Computed values

When trigonal Cs2Pd2Pt [P3m1] is calculated with DFT-r2SCAN, the volume per atom is 41.4 A^3/atom.
We ran DFT-r2SCAN on CdPbAs4P10 [Pnma] and found that its volume per atom is 24.2 A^3/atom.
When Y4Ni2ZnSn [I4/mcm] is calculated with DFT-r2SCAN, the volume per atom is 23.6 A^3/atom.
When tetragonal BaSm2MgO5 [P4/mbm] is calculated with DFT-r2SCAN, the volume per atom is 14.4 A^3/atom.
When WP [P-6m2] is calculated with DFT-PBEsol, the volume per atom is 14.2 A^3/atom. In experiments on WP (Pnma), the volume is 14.39 Å³/atom (diffraction).
When LaCuSi [P63/mmc] is calculated with DFT-r2SCAN, the volume per atom is 21.5 A^3/atom. Experiment gives LaCuSi (P63/mmc) a volume of 21.41 Å³/atom (diffraction).
We ran DFT-r2SCAN on orthorhombic Pd4Te [Cmcm] and found that its volume per atom is 18.7 A^3/atom.
We ran DFT-r2SCAN on monoclinic SrCuPS4 [Cc] and found that its volume per atom is 22.3 A^3/atom.